{"compound": "Ba2AuAs", "space_group": "Fm-3m", "method": "GAM", "computed E_g^dir [eV]": 0.703}
{"compound": "Li7TaO6", "space_group": "No. 146", "system": "+2.4% uniaxial strain parallel to [0001]", "method": "GW (G₀W₀@PBE)", "computed E_g^dir [eV]": 6.931}
{"compound": "ordered Hf0.25Zr0.75O2", "space_group": "No. 10", "method": "DD-PBE0", "computed E_g^dir [eV]": 5.743}
{"compound": "In3GaAl3As7", "space_group": "No. 160", "method": "PBE0-1/3+SOC", "computed E_g^dir [eV]": 1.975}
{"compound": "TeO2 (tellurium dioxide)", "space_group": "No. 26", "method": "B1WC", "computed E_g^dir [eV]": 4.363, "expt.": "TeO2 (alpha-TeO2 (paratellurite), P41212): smallest direct gap 3.79 eV (powder, diffuse reflectance spectroscopy)"}
{"compound": "PbTiF6", "space_group": "No. 225", "system": "with the lattice vectors of CaTiF6", "method": "r²SCAN", "computed E_g^dir [eV]": 3.157}
{"compound": "ZnSiSO2", "space_group": "No. 26", "system": "under 4 GPa pressure", "method": "HSE", "computed E_g^dir [eV]": 3.241}
{"compound": "VRhSn", "space_group": "No. 216", "system": "with the lattice vectors of TaRhSn", "method": "HSE", "computed E_g^dir [eV]": 1.564}
{"compound": "Rb2KTlI4", "space_group": "No. 10", "method": "DFT-LDA", "computed E_g^dir [eV]": 3.213}
{"compound": "HfZrGe2O8", "space_group": "No. 119", "system": "ε_biax = +3% in the (100) plane, all other strains zero", "method": "HSE", "computed E_g^dir [eV]": 5.748}
{"compound": "MgZn2Se3", "space_group": "No. 119", "system": "(001) in-plane biaxial strain of -2%", "method": "optPBE-vdW", "computed E_g^dir [eV]": 1.514}
{"compound": "half-Heusler TiPtGe", "space_group": "No. 216", "system": "(110) in-plane biaxial strain of +3%", "method": "HSE", "computed E_g^dir [eV]": 2.236}